Formula & Symmetry & System & experimental value & Method & Remark & Result \\
\hline
Sb3InO4Se2 & Amm2 & at 8 GPa & - & GGA-PBE & - & atomic volume 16.2 Å3/atom \\
Mn₃IrN & Pm3̄m & - & - & GGA-PBEsol & doubtful & formation energy from the elements -0.28 eV/atom \\
ordered Zr₀.₅Ti₀.₅S₁.₅Se₀.₅ & P3m1 & +3.6% shear strain between [1-100] and [0001] & - & r2SCAN+D3(BJ) & - & nearest-neighbor distance averaged over all atoms 2.510 angstrom; minimum first-shell coordination distance d_min of Zr 2.541 angstrom; maximum distance from Zr to its first-shell neighbors 2.545 angstrom \\
ordered Hf₀.₅Zr₀.₅Si₀.₇₅Ge₀.₂₅ & Pm & - & - & GGA-PBE & doubtful: it includes the strain energy of another functional's geometry & formation energy from the elements -0.83 eV/atom \\
ordered Sn₀.₂₅Ge₀.₇₅Te & Pm & -3% biaxial strain in the (001) plane, other dimensions held & - & vdW-DF & doubtful & density of states within about 0.2 eV of the Fermi energy 0.082 states/eV per atom \\
ordered GaTe₀.₅Se₀.₅ & P6̄m2 & at 2 GPa & GaTe0.5Se0.5 (alloy, monoclinic, C2/m): band gap = 1.8 eV (nanostructure, photoluminescence) & PBE0@PBE & - & theoretical min. direct gap 1.411 eV \\
ZrW₂MoN₄ & P2/m & +1.6% uniaxial strain along [100], other dimensions held & - & GGA-PBEsol & - & nearest-neighbor distance averaged over all atoms 2.181 angstrom; minimum first-shell coordination distance d_min of Zr 2.266 angstrom; maximum distance from Zr to its first-shell neighbors 2.267 angstrom \\
ordered In₀.₇₅Ga₀.₂₅Te₀.₂₅Se₀.₇₅ & P3m1 & -2% uniaxial strain along [0001] & - & PBE+D3(BJ) & - & strain energy 1.479 meV/atom; uniaxial stress σ (positive in tension) -0.789 GPa \\
Ga₅AlN₆ & P3m1 & -3.6% biaxial strain in the (10-10) plane, other dimensions held & - & r²SCAN & - & low-frequency dielectric constant 8.7 \\
ordered InTe₀.₅Se₀.₂₅S₀.₂₅ & - & freestanding sheet & - & PBE0@PBE & - & theoretical min. direct gap 2.343 eV \\
Li₂CoGeO₄ & P2/m & +2% uniaxial strain along [010], other dimensions held & - & GGA-PBEsol & - & degree of spin polarisation around E_F -99.83 %; highest spin magnetic moment among all atomic sites 2.479 μ_B; strain energy 3.312 meV/atom; uniaxial stress σ (positive in tension) 6.037 GPa \\
Ba₂SbNbTe₆ & P3̄m1 & - & - & r²SCAN & doubtful: it includes the strain energy of another functional's geometry & formation energy from the elements -0.83 eV/atom \\